First-principles data

According to r2SCAN+U, K5PuO6 (C2/m) has a volume magnetization μ_0M of 0.055 T.

According to r²SCAN, HgMn4PaS8 (R3m) has a volume magnetization μ_0M of 0.35 T and a spin polarization P at the Fermi energy of 100 %.

According to r2SCAN+rVV10, C16H30NiO6 (P-1) has a volume magnetization μ_0M of 0.055 T.

At the r²SCAN level, K3ReCl2F6 (C2/m) shows a volume magnetization μ_0M of 0.097 T.

At the r²SCAN level, Rb3AlF7 (P4/mbm) shows a volume magnetization μ_0M of 0.063 T and a spin polarization P at the Fermi energy of -100 %.

At the r²SCAN level, Sc3TiCo4 (P4/mmm) shows a volume magnetization μ_0M of 0.14 T and a spin polarization P at the Fermi energy of 46 %.

At the r²SCAN level, Eu3Al2P4 (C2/c) shows a volume magnetization μ_0M of 1.16 T and a spin polarization P at the Fermi energy of 100 %.

According to r²SCAN, MnFeCo4Ga2 (R-3m) has a volume magnetization μ_0M of 1.26 T and a spin polarization P at the Fermi energy of -20 %.

In the lab, MnFeNiSn (alloy, disordered quaternary Heusler, F-43m) shows a saturation moment per atom of 1.045 μB (magnetisation). According to r²SCAN, MnFeNiSn (F-43m) has a volume magnetization μ_0M of 0.99 T and a spin polarization P at the Fermi energy of 41 %.

According to r²SCAN, Ti3Sb (Pm-3n) has a volume magnetization μ_0M of 0.42 T and a spin polarization P at the Fermi energy of -3 %.

According to r2SCAN+rVV10, Rb2KPuCl6 (P2_1/c) has a volume magnetization μ_0M of 0.18 T.

At the r²SCAN level, Ba4AgO (Cmcm) shows a volume magnetization μ_0M of 0.021 T and a spin polarization P at the Fermi energy of -2 %.

According to r²SCAN, Y12Fe6Zn (Im-3) has a volume magnetization μ_0M of 0.22 T and a spin polarization P at the Fermi energy of -1 %.

Experimentally, CoTi3S6 (phase not stated) has a saturation moment per atom of 0.05 μB (saturation moment, per intercalated metal atom). According to r²SCAN, CoTi3S6 (P6322) has a volume magnetization μ_0M of 0.068 T and a spin polarization P at the Fermi energy of -94 %.

At the r²SCAN level, LaYAlGe (Amm2) shows a volume magnetization μ_0M of 0.067 T and a spin polarization P at the Fermi energy of 19 %.

At the r²SCAN level, YSc8 (I4/mmm) shows a volume magnetization μ_0M of 0.41 T and a spin polarization P at the Fermi energy of 40 %.

According to r²SCAN, Ba5PtN (C2/c) has a volume magnetization μ_0M of 0.007 T and a spin polarization P at the Fermi energy of -14 %.

At the r²SCAN level, VNiRuAl (F-43m) shows a volume magnetization μ_0M of 0.46 T and a spin polarization P at the Fermi energy of 96 %.

At the r2SCAN+U level, Bi12FeO20 (I222) shows a volume magnetization μ_0M of 0.088 T.

According to r2SCAN+U, manganese(III) fluoride (Pm-3m) has a volume magnetization μ_0M of 0.83 T and a spin polarization P at the Fermi energy of 100 %.

At the r2SCAN+U level, Ca2Cr3O8 (P-1) shows a volume magnetization μ_0M of 0.46 T.

According to r2SCAN+U, LaNbVO6 (C2) has a volume magnetization μ_0M of 0.097 T.

According to r²SCAN, Fe2Ni3Rh3 (Pmmm) has a volume magnetization μ_0M of 1.28 T and a spin polarization P at the Fermi energy of -32 %.

In the lab, Co2FeSi (Fm-3m) shows a saturation magnetisation of 1.546 T (bulk). At the r²SCAN level, Co2FeSi (P4/mmm) shows a volume magnetization μ_0M of 1.53 T and a spin polarization P at the Fermi energy of -21 %.